Formula & Space group & Case & Method & Remark & Result & measured \\
\hline
cadmium(II) sulfide (CdS) & R3m & relaxed from R3m polymorph 1 & DFT-PBE & - & lattice parameter a 4.198 angstrom; c 71.84 angstrom; density 4.595 g/cm^3; average nearest-neighbor distance 2.568 angstrom; d_min(Cd–any atom) 2.567 angstrom & CdS (hexagonal, P63mc): density = 4.824 g/cm³ (single crystal, 298 K) \\
Th2PO2I & P4mm & - & DFT-PBEsol & - & hole eff. mass (directional harmonic avg.) 0.340 m_0; VRH shear modulus G 42.88 GPa; VRH-averaged elastic modulus E 99.81 GPa; elastic constant C11 169.3 GPa; elastic constant C12 11.87 GPa & - \\
TiZr2HfSi4 & Pmm2 & - & TPSS & - & electronic density of states near the Fermi level (within about 0.2 eV) 0.402 states/eV per atom & - \\
Ge2Sc2Te5 & P-3m1 & biaxially strained by +2% in the (0001) plane & GW (G0W0 from PBE) & - & theoretical bandgap energy 1.0 eV & - \\
PtSeTe & P3m1 & at 1 GPa & optB88-vdW & - & D(E_F) 0.346 states/eV per atom & - \\
YFe4Al8 & I4/mmm & - & PET-OMat-S (machine-learned potential) & - & cell volume per atom 15 Å³ per atom & - \\
CaTi4S8 & R-3m & [11-20] axis strained by +2%, remaining dimensions unchanged & DFT-PBE & - & average nearest-neighbor distance 2.470 angstrom; minimum distance from Ca to its nearest neighbors 2.798 angstrom; maximum first-shell Ca–neighbour separation r_max 2.821 angstrom & - \\
TiCu & P-6m2 & - & BLYP & without LO-TO splitting & highest-frequency Γ mode without LO–TO splitting 237 cm⁻¹ & - \\
chromium mononitride (CrN) & P-6m2 & - & DFT-PBE & - & cell volume per atom 8 Å³ per atom & CrN (Fm-3m): volume = 8.92 Å³/atom (diffraction) \\
In2GaAl2P5 & Cm & biaxially strained by -1% in the (010) plane & PET-OMat-S (machine-learned potential) & - & cell volume per atom 23 Å³ per atom & - \\
TaNb3As2P2 & Cm & +0.8% uniaxial strain along [100] & PET-OMat-S (machine-learned potential) & - & cell volume per atom 17 Å³ per atom & - \\
W2MoReS8 & P-6m2 & +1.5% shear deformation between [1-100] and [0001] & PBE+D3(BJ) & - & electronic density of states near the Fermi level (within about 0.4 eV) 0.256 states/eV per atom; DOS spin polarization near E_F 13.05 %; max. atomic spin moment m_s 0.235 μ_B; E_strain 0.274 meV atom⁻¹; shear stress 0.341 GPa & - \\
WReSSe3 & P3m1 & - & PBE+D3(BJ) & - & cell volume per atom 19 Å³ per atom & - \\
RuCu4Al7 & Pmmm & - & DFT-PBE & - & lattice parameter a 4.218 angstrom; lattice constant b 5.071 angstrom; c 9.084 angstrom; density 4.650 g/cm^3; average nearest-neighbor distance 2.523 angstrom & - \\
BaSnZr2O6 & Pmm2 & - & SevenNet-l3i5 (machine-learned potential) & - & bulk elastic modulus 112 GPa & - \\
chlorine (Cl) & Fmmm & under 2 GPa pressure & PBE+D3(BJ) & - & cell volume per atom 22 Å³ per atom & Cl (Cmce) at ambient pressure: volume = 28.86 Å³/atom (113 K, diffraction) \\
zinc blende aluminum arsenide & - & [111] axis strained by -3%, remaining dimensions unchanged & r²SCAN+D4 & - & E_strain 10.28 meV atom⁻¹; uniaxial stress (+ tensile, − compressive) -4.886 GPa & - \\
ScCu2 & P6/mmm & under 3 GPa pressure & AM05 & - & electronic density of states near the Fermi level (within about 0.2 eV) 0.720 states/eV per atom; average Fermi velocity 4.496 10⁵ m/s & - \\
ordered Ta0.5Nb0.5N & P-6m2 & P-6m2-type order, 25% pairs of dissimilar atoms & DFT-PBE & - & electronic density of states near the Fermi level (within about 0.4 eV) 0.091 states/eV per atom & - \\
LiMnOF3 & P21 & - & PBE+U & - & lattice parameter a 5.203 angstrom; lattice constant b 4.918 angstrom; c 5.923 angstrom; conventional unit cell angle β 115.0 degrees & - \\
ordered Ge0.75Si0.25 & P3m1 & +4.5% shear deformation between [0001] and [11-20] & PET-OMat-S (machine-learned potential) & without LO-TO splitting & highest-frequency Γ mode without LO–TO splitting 382 cm⁻¹ & - \\
LaAgTa2O7 & I-4m2 & -2% [110] uniaxial strain & DFT-PBE & - & lattice parameter a 3.892 angstrom; c 21.91 angstrom; density 7.215 g/cm^3; average nearest-neighbor distance 2.053 angstrom; minimum distance from O to its nearest neighbors 1.811 angstrom; maximum first-shell O–neighbour separation r_max 2.297 angstrom & - \\
NaFeNb2O6 & P4/mmm & - & LDA+U & - & total magnetic moment per atom 0.4 μB/atom & - \\
Sn3GeO8 & Immm & +0.5% biaxial strain in the (100) plane & DFT-r2SCAN & - & electron band mass 0.22 m_0 & - \\
Li2BiAsF12 & P-1 & -1% [001] uniaxial strain & DFT-PBE & - & cell volume per atom 14 Å³ per atom & - \\
low quartz (silicon dioxide) & - & - & HSE03 & - & theoretical E_g^dir 7.672 eV & SiO2 (P42/mnm): optical gap = 8.75 eV (single crystal, 290 K, optical absorption threshold) \\
trigonal Te & P3121 & -2% biaxial strain in the (0001) plane & PBE+D3(BJ) & - & cell volume per atom 31 Å³ per atom & unstrained Te (P3121): volume = 33.94 Å³/atom (diffraction) \\
β-lithium aluminide & - & biaxially strained by -2% in the (111) plane & DFT-PBE & without LO-TO splitting & highest-frequency Γ mode without LO–TO splitting 408 cm⁻¹ & - \\
C40 VSi2 & P6422 & - & SevenNet-0 (machine-learned potential) & - & cell volume per atom 13 Å³ per atom & volume = 12.82 Å³/atom (diffraction) \\
ZnCdIn4O8 & F-43m & - & DFT-PBE & - & cell volume per atom 14 Å³ per atom & - \\
BaPbTi2O6 & Amm2 & in the BaPbSn2O6 lattice & MACE-MPA-0+D3(BJ) (machine-learned potential) & without LO-TO splitting & highest-frequency Γ mode without LO–TO splitting 601 cm⁻¹ & - \\
Sc2SeTe2 & R3m & - & DFT (LDA) & - & hole eff. mass (directional harmonic avg.) 0.233 m_0; VRH shear modulus G 20.70 GPa; VRH-averaged elastic modulus E 52.00 GPa; elastic constant C11 90.92 GPa; elastic constant C12 23.48 GPa & - \\